Computed values

Crystal, Symmetry, System, Functional, Remark, Calculated smallest direct gap [eV], experiment
Sn₂GeSeTe₂, P3m1, "(112̄0) surface, 6.5 Å slab", DFT (PBE), -, 0.847, -
AlNbO₄, Pbcn, "(0 1 0) surface, 11.3 Å slab", DFT (r2SCAN), -, 3.227, -
SnPtTe₄, C2/m, "(1 0 0) surface, 5.5 Å slab", DFT (PBEsol), doubtful: the gap is so narrow that the bands may be crossed or inverted, 0.504, -
ordered PbS₀.₅Se₀.₅, P3m1, "(112̄0) surface, 10.1 Å slab", PBE+rVV10L, -, 1.420, "bulk PbS0.5Se0.5 (alloy, Fm-3m): band gap = 0.33 eV (300 K)"
Ge₂Sc₂SeTe₄, Cm, "(0 1 0) surface, 11.5 Å slab", WC, -, 1.206, -
ordered In₀.₅Ga₀.₅P, Pmn2₁, "(1 0 0) surface, 8.0 Å slab", rSCAN, -, 1.653, "bulk In0.5Ga0.5P (alloy, F-43m): band gap = 1.9 eV (298 K, direct, disordered, lattice-matched to GaAs, spectroscopic ellipsometry)"
CsCl-type CsH, -, -, DFT (PBE), -, 2.775, CsH (Fm-3m): band gap = 4.4 eV (at zero pressure)
α-HAlO₂, -, "(0 1 0) surface, 5.7 Å slab", HSE06@PBE, -, 6.215, -
zinc-blende SnC, -, "(1 1 0) surface, H-passivated thin film, t = 3.6 Å", PBE0@PBE, -, 4.872, -
SrI₂, Pnma, "(1 0 0) surface, 18.9 Å slab", HSE06@PBE, -, 4.748, -
SnO₂, P3₁21, "(101̄0) surface, 10.6 Å slab", DFT (PBEsol), -, 1.264, "bulk SnO2 (tetragonal, P42/mnm): band gap = 3.6 eV"
In₅GaAs₆, Cm, "(0 1 0) surface, 13.0 Å slab", DFT (r2SCAN), -, 0.781, -
TlF-I, P4/nmm, "sheet, 1 layer", DFT-LDA, -, 3.486, -
chalcopyrite CuGaSe₂, I4̄2d, -, hybrid DFT (HSE06), -, 1.148, "band gap = 1.69 eV (295 K, E0(A) transition)"
cotunnite-type CaH2, Pnma, "(010) surface, 3.5 Å film", RPBE, -, 3.640, -
BiAuO3, Ama2, "(010) surface, 6.6 Å film", DFT (PBEsol), -, 1.580, -